{"formula": "Li2Ta4O11", "sg": "R-3c", "xc": "HSE06 hybrid DFT", "calculated smallest valence-to-conduction band gap at the same k-point [eV]": 5.090}
{"formula": "La2ZnP2Te", "sg": "P-6m2", "case": "(0001) in-plane biaxial strain of -0.75%", "xc": "DFT (PBEsol)", "calculated smallest valence-to-conduction band gap at the same k-point [eV]": 1.468}
{"formula": "Pb2HfTiO6", "sg": "P4/mmm", "xc": "DFT (PBEsol)", "calculated smallest valence-to-conduction band gap at the same k-point [eV]": 1.652}
{"formula": "Rb2SnF6", "sg": "P-3", "case": "+5.4% shear strain between [0001] and [1-100]", "xc": "HSE06@PBE", "calculated smallest valence-to-conduction band gap at the same k-point [eV]": 7.498}
{"formula": "NbCu2KSe4", "sg": "Ama2", "case": "(001) in-plane biaxial strain of -2.4%", "xc": "DFT (PBE)", "calculated smallest valence-to-conduction band gap at the same k-point [eV]": 1.462}
{"formula": "Ga3Sc3YN7", "sg": "R3m", "case": "using the YSc3In3N7 cell parameters", "xc": "SCAN", "calculated smallest valence-to-conduction band gap at the same k-point [eV]": 1.619}
{"formula": "InBa2SbSe5", "sg": "Cmc2_1", "case": "uniaxial strain ∥ [001]: +2.25%, transverse dimensions constant", "xc": "DFT (PBEsol)", "calculated smallest valence-to-conduction band gap at the same k-point [eV]": 1.219}
{"formula": "Al3Ga4InSb8", "sg": "R3m", "xc": "PBE+D4", "remark": "doubtful: the gap is so narrow that the bands may be crossed or inverted", "calculated smallest valence-to-conduction band gap at the same k-point [eV]": 0.088}
{"formula": "wurtzite ZnTe", "xc": "DFT (PBE)", "calculated smallest valence-to-conduction band gap at the same k-point [eV]": 1.124, "experimental value": "ZnTe (P63mc): band gap = 2.3 eV (nanostructure, micro-photoluminescence of single nanowires at room temperature)"}
{"formula": "Cu2SrO2", "sg": "I4_1/amd", "case": "(001) in-plane biaxial strain of +3%", "xc": "DFT (PBE)", "calculated smallest valence-to-conduction band gap at the same k-point [eV]": 1.747, "experimental value": "unstrained Cu2SrO2 (tetragonal, I41/amd): optical gap = 3.3 eV (direct, approximate)"}
{"formula": "Cd2MgTe3", "sg": "Imm2", "xc": "PBE0@PBE", "calculated smallest valence-to-conduction band gap at the same k-point [eV]": 2.668}
{"formula": "ScGaIn2N4", "sg": "I-4", "case": "using the In2GaAlN4 cell parameters", "xc": "DFT (PBEsol)", "calculated smallest valence-to-conduction band gap at the same k-point [eV]": 1.845}
{"formula": "In2TeSe", "case": "sheet, -1% biaxial strain in its plane", "xc": "HSE06 hybrid DFT", "calculated smallest valence-to-conduction band gap at the same k-point [eV]": 2.114}
{"formula": "Ba2ZrTiO6", "sg": "I4/mmm", "case": "on the lattice of Sr2ZrTiO6", "xc": "HSE06 hybrid DFT", "calculated smallest valence-to-conduction band gap at the same k-point [eV]": 4.044}
{"formula": "Ti2CaSrO6", "sg": "I-42m", "case": "+0.5% [110] uniaxial strain", "xc": "DFT (PBE)", "calculated smallest valence-to-conduction band gap at the same k-point [eV]": 2.121}
{"formula": "AlBN2", "sg": "P-6m2", "xc": "DFT-LDA", "calculated smallest valence-to-conduction band gap at the same k-point [eV]": 2.144}
{"formula": "CdLi2SiTe4", "sg": "I-4", "xc": "HSE06 hybrid DFT", "calculated smallest valence-to-conduction band gap at the same k-point [eV]": 2.522}
{"formula": "ordered W0.25Mo0.75S2", "sg": "Imm2", "case": "-0.75% [100] uniaxial strain", "xc": "DFT-LDA", "calculated smallest valence-to-conduction band gap at the same k-point [eV]": 1.493}
{"formula": "cubic LaAlO3", "sg": "Pm-3m", "case": "-2% uniaxial strain along [001]", "xc": "GW (G0W0@PBE)", "calculated smallest valence-to-conduction band gap at the same k-point [eV]": 4.593, "experimental value": "unstrained LaAlO3 (perovskite, R-3c): band gap = 5.6 eV"}
{"formula": "Li4AgCl5", "sg": "R-3m", "case": "+2% uniaxial strain along [11-20], other dimensions held", "xc": "DFT-LDA", "calculated smallest valence-to-conduction band gap at the same k-point [eV]": 3.572}
{"formula": "SnSi11", "sg": "Pmm2", "case": "using the GeSi11 cell parameters", "xc": "HSE06 hybrid DFT", "remark": "doubtful: the step to a band edge, which was taken from another method's bands, may not hold here", "calculated smallest valence-to-conduction band gap at the same k-point [eV]": 0.801}
{"formula": "ZrGe2SiO8", "sg": "P3m1", "xc": "r2SCAN meta-GGA", "calculated smallest valence-to-conduction band gap at the same k-point [eV]": 3.983}
{"formula": "GeBi4Te7", "sg": "P-3m1", "case": "uniaxial strain ∥ [0001]: -1.5%, transverse dimensions constant", "xc": "rev-vdW-DF2", "calculated smallest valence-to-conduction band gap at the same k-point [eV]": 0.368, "experimental value": "unstrained GeBi4Te7 (P-3m1): band gap = 0.22 eV (0 K)"}
{"formula": "NaGeI3", "sg": "R3m", "xc": "DFT (PBEsol)", "calculated smallest valence-to-conduction band gap at the same k-point [eV]": 0.541}
{"formula": "moschelite (HgI)", "xc": "GLLB-SC", "calculated smallest valence-to-conduction band gap at the same k-point [eV]": 2.641}
{"formula": "Mg2SiO4", "sg": "Fd-3m", "case": "[001]–[110] shear strain: +5.4%", "xc": "r2SCAN+D4", "calculated smallest valence-to-conduction band gap at the same k-point [eV]": 5.859, "experimental value": "unstrained Mg2SiO4 (forsterite, Pnma): band gap = 8.4 eV (single crystal)"}
{"formula": "GaInPAs", "sg": "P3m1", "xc": "GW (G0W0@PBEsol)", "calculated smallest valence-to-conduction band gap at the same k-point [eV]": 0.990}
{"formula": "AlIn2ScN4", "sg": "P3m1", "xc": "DFT-LDA", "calculated smallest valence-to-conduction band gap at the same k-point [eV]": 1.050}
{"formula": "wurtzite GaAs", "sg": "P63mc", "xc": "DFT (PBE)", "calculated smallest valence-to-conduction band gap at the same k-point [eV]": 0.385, "experimental value": "GaAs (sphalerite, F-43m): band gap = 1.43 eV (at Γ)"}
{"formula": "TaVNb2O10", "sg": "P1", "case": "-4.5% biaxial strain in the (010) plane", "xc": "DFT (PBEsol)", "calculated smallest valence-to-conduction band gap at the same k-point [eV]": 1.553}
{"formula": "ZnCdPb2O4", "sg": "P4mm", "xc": "TPSS", "calculated smallest valence-to-conduction band gap at the same k-point [eV]": 1.537}
{"formula": "quartz-type GeO2", "xc": "r2SCAN meta-GGA", "calculated smallest valence-to-conduction band gap at the same k-point [eV]": 3.911, "experimental value": "band gap = 6.6 eV (hexagonal, quartz type)"}